Compound & Symmetry & Case & Theory & Result & lab value \\
\hline
Ag$_{2}$B & Pnnm & on the lattice of Pt2B & r2SCAN meta-GGA & ⟨d$_{NN}$⟩ 2.152 Å; Ag-site bond length averaged over the 3 nearest neighbours 2.167 Å & - \\
CaCdAg$_{4}$S$_{4}$ & C2/m & - & DFT-LDA & B$_{0}$ 91 GPa & - \\
BaCaSe$_{2}$ & P6$_{3}$/mmc & - & HSE12+SOC & theoretical bandgap energy 2.86 eV & - \\
cubic antiperovskite Ca$_{3}$GeO & - & - & r2SCAN+rVV10 & average volume per atom 20.6 Å³/atom & volume = 21.14 Å³/atom (diffraction) \\
Hf$_{2}$PtTe$_{6}$ & P$\bar{3}$m1 & - & optB88-vdW & average volume per atom 30.6 Å³/atom & - \\
CaLi2InS4 & I-42m & on the lattice of CaAg2InS4 & r2SCAN meta-GGA & density of states N(E) averaged over approximately E$_{F}$ ± 0.2 eV 0.931 states/eV per atom & - \\
chalcopyrite BeSiAs$_{2}$ & - & - & r2SCAN meta-GGA & theoretical bandgap energy 1.33 eV & - \\
Hf$_{2}$Zr$_{2}$SeS$_{4}$Te$_{3}$ & Pm & - & r2SCAN+D3(BJ) & formation energy from the elements -1.51 eV/atom & - \\
NbIrAl$_{2}$ & P4/mmm & - & DFT-LDA & average volume per atom 14.6 Å³/atom & - \\
LuScAs$_{2}$O$_{8}$ & I$\bar{4}$m2 & - & HSE06 hybrid DFT & lowest Γ-point phonon frequency excluding acoustic modes (imaginary reported as negative) 103.6 cm-1 & - \\
Mg2ScPd3 & P4/mmm & +3% uniaxial strain along [110], other dimensions held & GGA-PBEsol & lowest Γ-point phonon frequency excluding acoustic modes (imaginary reported as negative) 81.45 cm-1 & - \\
Pb$_{4}$GeCSn$_{2}$ & R3m & - & r2SCAN+rVV10 & density of states N(E) averaged over approximately E$_{F}$ ± 0.4 eV 0.315 states/eV per atom & - \\